Within r²SCAN, Sc8CuSe3 (Pm) is found to have a volume of 20.6 Å³ per atom.
Within r2SCAN+U, AlMnO4 (#109) is found to have a volume of 9.1 Å³ per atom.
Within r²SCAN, Na6SbO5I (F-43m) is found to have a volume of 18.2 Å³ per atom.
CaCo2 (Fd-3m) was studied in r²SCAN, where its volume equals 15.7 Å³ per atom.
Within r²SCAN, CaSc2Pd9 (R-3m) is found to have a volume of 17.5 Å³ per atom.
Within r²SCAN, ZnAuZrMg (#216) is found to have a volume of 18.1 Å³ per atom.
BaCuZn (P63/mmc) was studied in r²SCAN, where its volume equals 26.4 Å³ per atom.
CrBaCsH6 (#156) was studied in r²SCAN, where its volume equals 16.1 Å³ per atom.
Within r2SCAN+U, orthorhombic CuBa2Tl2O6 (#64) is found to have a volume of 16.1 Å³ per atom. In experiments on it, the volume is 15.87 Å³/atom (diffraction).
Within r2SCAN+U, Mn2MgO4 (#141) is found to have a volume of 10.9 Å³ per atom. Experimentally, Mn2MgO4 (I41/amd) has a volume of 10.88 Å³/atom (diffraction).
AlAsO4 (#65) was studied in r²SCAN, where its volume equals 8.9 Å³ per atom. Experiment gives AlAsO4 (P3121) a volume of 13.63 Å³/atom (293 K, diffraction).
CdBe2BaH8 (#164) was studied in r²SCAN, where its volume equals 12.6 Å³ per atom.
Zn12Lu (#139) was studied in r²SCAN, where its volume equals 14.9 Å³ per atom.
CoTa4P (#124) was studied in r²SCAN, where its volume equals 15.4 Å³ per atom.
AgAlTeSe (I212121) was studied in r2SCAN+rVV10, where its volume equals 27.2 Å³ per atom.
Within r2SCAN+rVV10, C24H36N2O6S2 (P-1) is found to have a volume of 8.7 Å³ per atom.
Within r2SCAN+rVV10, K2LiCdCl5 (Cmc21) is found to have a volume of 24.9 Å³ per atom.
Ba2Pt (P42/mnm) was studied in r²SCAN, where its volume equals 43.7 Å³ per atom.
V6MgP4 (#187) was studied in r²SCAN, where its volume equals 13.7 Å³ per atom.
Sn2Ir2Ba (#139) was studied in r²SCAN, where its volume equals 23.3 Å³ per atom.
Cd2TlRb3F9 (#164) was studied in r²SCAN, where its volume equals 18.2 Å³ per atom.
RbHClF (#46) was studied in r²SCAN, where its volume equals 21.7 Å³ per atom.
NaRbAs2O6 (#15) was studied in r²SCAN, where its volume equals 16.3 Å³ per atom.
Bi3Ba (#63) was studied in r2SCAN+rVV10, where its volume equals 36.0 Å³ per atom.
Within r²SCAN, TiW (Pmma) is found to have a volume of 16.2 Å³ per atom.
Within r2SCAN+rVV10, AgCsTe3 (#15) is found to have a volume of 37.5 Å³ per atom.
Within r²SCAN, Ni15PdZn4 (P4/mmm) is found to have a volume of 11.2 Å³ per atom.
Within r²SCAN, Ca3Pd4Sb4 (Immm) is found to have a volume of 22.2 Å³ per atom.
Within r²SCAN, BaPt3P (P4/nmm) is found to have a volume of 19.5 Å³ per atom.
Within r²SCAN, AlY3Si2 (#62) is found to have a volume of 23.1 Å³ per atom.
Within r²SCAN, Ga4Ni9Mn3 (#221) is found to have a volume of 11.8 Å³ per atom.
C18H20Br2N4O6 (#2) was studied in r2SCAN+rVV10, where its volume equals 9.9 Å³ per atom.